Calculated properties

At the MACE-MPA-0 (machine-learned potential) level, Cd<sub>3</sub>ZnBe<sub>4</sub>Se<sub>8</sub> (P1) shows a K<sub>0</sub> of 59 GPa.
According to MACE-MPA-0 (machine-learned potential), AlInLi<sub>2</sub>S<sub>2</sub>Se<sub>2</sub> (P1) has a K<sub>0</sub> of 36 GPa.
At the DFT (PBEsol) level, Sn<sub>2</sub>PbCdTe<sub>4</sub> (P2/m) shows a K<sub>0</sub> of 48 GPa.
According to MACE-MPA-0 (machine-learned potential), SnGaRh<sub>6</sub> (Cmmm) has a K<sub>0</sub> of 231 GPa.
At the DFT (PBEsol) level, NbNiCo4 (F-43m) shows a K<sub>0</sub> of 227 GPa.
At the SevenNet-l3i5 (machine-learned potential) level, Li2SiSeS2 (Cc) shows a K<sub>0</sub> of 28 GPa.
At the r2SCAN meta-GGA level, CuAgC<sub>2</sub> (C2/m) shows a K<sub>0</sub> of 146 GPa.
According to MACE-MPA-0 (machine-learned potential), Ru2PtNi (Pmm2) has a K<sub>0</sub> of 257 GPa.
According to PET-OMat-S (machine-learned potential), CaNiLiGa (R3m) has a K<sub>0</sub> of 43 GPa.
At the PET-OMat-S (machine-learned potential) level, Ag3Sc2InSe6 (C2/m) shows a K<sub>0</sub> of 45 GPa.
According to DFT (PBEsol), Hf2PtPd (Amm2) has a K<sub>0</sub> of 178 GPa.
At the DFT (PBEsol) level, IrAl<sub>2</sub> (C2/m) shows a K<sub>0</sub> of 153 GPa.
At the DFT (PBEsol) level, RbPS<sub>2</sub> (Cc) shows a K<sub>0</sub> of 13 GPa.
At the r2SCAN meta-GGA level, Mo<sub>2</sub>Ta<sub>8</sub>TiHf (P-1) shows a K<sub>0</sub> of 188 GPa.
According to SevenNet-0 (machine-learned potential), HfCu2Si2 (I4/mmm) has a K<sub>0</sub> of 138 GPa.
At the MACE-MPA-0 (machine-learned potential) level, Ga<sub>2</sub>Cu<sub>2</sub>ScCa (P-3m1) shows a K<sub>0</sub> of 54 GPa.
At the MACE-MPA-0 (machine-learned potential) level, PdKCsO<sub>2</sub> (C2/m) shows a K<sub>0</sub> of 38 GPa.
According to PET-OMat-S (machine-learned potential), Al<sub>4</sub>InP<sub>4</sub>Sb (R3m) has a K<sub>0</sub> of 67 GPa.
At the DFT (PBEsol) level, CdHgZn2Se4 (P3m1) shows a K<sub>0</sub> of 56 GPa.
At the rVV10 level, Sn<sub>3</sub>Ti<sub>2</sub>S<sub>7</sub>Se<sub>3</sub> (P3m1) shows a K<sub>0</sub> of 37 GPa.
At the DFT (PBEsol) level, Rh<sub>3</sub>TiSc<sub>2</sub> (Cmmm) shows a K<sub>0</sub> of 164 GPa.
At the r2SCAN meta-GGA level, SrCo2In2 (I4/mmm) shows a K<sub>0</sub> of 82 GPa.
According to MACE-MPA-0 (machine-learned potential), AgCuZr<sub>4</sub> (P4/mmm) has a K<sub>0</sub> of 104 GPa.
According to DFT (PBEsol), VZr<sub>5</sub>C<sub>2</sub>N<sub>4</sub> (P-6m2) has a K<sub>0</sub> of 253 GPa.
According to DFT-LDA, TlLiNa<sub>2</sub>I<sub>4</sub> (Cmmm) has a K<sub>0</sub> of 22 GPa.
At the MACE-MPA-0 (machine-learned potential) level, Nb2MoZn (P4/mmm) shows a K<sub>0</sub> of 171 GPa.
At the SOGGA level, TaPd2 (Cmcm) shows a K<sub>0</sub> of 231 GPa.
At the PET-OMat-S (machine-learned potential) level, AgLaCaTe<sub>3</sub> (P2<sub>1</sub>/m) shows a K<sub>0</sub> of 36 GPa.
At the DFT (PBEsol) level, CdS (P4<sub>2</sub>/mnm) shows a K<sub>0</sub> of 56 GPa. In experiments on CdS (P63mc), the bulk modulus is 62 GPa.
According to DFT (PBEsol), Hf<sub>4</sub>CN<sub>2</sub> (I4/mmm) has a K<sub>0</sub> of 228 GPa.
According to PET-OMat-S (machine-learned potential), CaNiAgSi2 (I-4m2) has a K<sub>0</sub> of 94 GPa.
According to rVV10, MoSbBi (I4/mmm) has a K<sub>0</sub> of 49 GPa.